## hexagonal Hg$_3$Nb$_{13}$N$_{12}$ (P$\bar{6}$m2)
DFT-r2SCAN results
volume per atom: 12 A^3/atom

## La5Si3 (I4/mcm)
DFT-r2SCAN results
volume per atom: 28 A^3/atom
measured: volume 28.05 Å³/atom (diffraction)

## trigonal Zr$_6$In$_4$C$_3$H$_2$ (P3m1)
DFT-r2SCAN results
volume per atom: 17 A^3/atom

## CrTe2 (P-3m1)
r2SCAN+rVV10 results
volume per atom: 26 A^3/atom

## MnCoSn (P4/nmm)
DFT-r2SCAN results
volume per atom: 17 A^3/atom

## triclinic TlBi$_4$V$_5$W$_4$O$_{32}$ (P1)
r2SCAN+rVV10 results
volume per atom: 13 A^3/atom

## triclinic MgVO$_3$ (P$\bar{1}$)
DFT-r2SCAN results
volume per atom: 10 A^3/atom
measured: MgVO3 (Cmmm): volume 13.88 Å³/atom (diffraction)

## Au2Hf3Zr4N6 (I4mm)
DFT-r2SCAN results
volume per atom: 14 A^3/atom

## triclinic Gd$_8$Si$_8$O$_{27}$ (P1)
DFT-r2SCAN results
volume per atom: 12 A^3/atom

## HgV2O6 (C2/m)
r2SCAN+rVV10 results
volume per atom: 12 A^3/atom
measured: HgV2O6 (Pbca): volume 11.69 Å³/atom (293 K, diffraction)

## Ir₂CuB (P6̄m2, #187)
DFT-r2SCAN results
volume per atom: 12 A^3/atom

## triclinic La$_3$Bi$_5$O$_{12}$ (P$\bar{1}$)
r2SCAN+U results
volume per atom: 18 A^3/atom

## tetragonal Co$_{15}$Ni$_2$Sn (P4/mmm)
DFT-r2SCAN results
volume per atom: 11 A^3/atom

## triclinic CuSi$_5$(P$_2$O$_7$)$_6$ (P$\bar{1}$)
DFT-r2SCAN results
volume per atom: 12 A^3/atom

## monoclinic Sr$_2$IrTaO$_6$ (P2$_1$/c)
DFT-r2SCAN results
volume per atom: 13 A^3/atom

## orthorhombic Pb$_2$HfO$_6$ (Pbcn)
r2SCAN+rVV10 results
volume per atom: 13 A^3/atom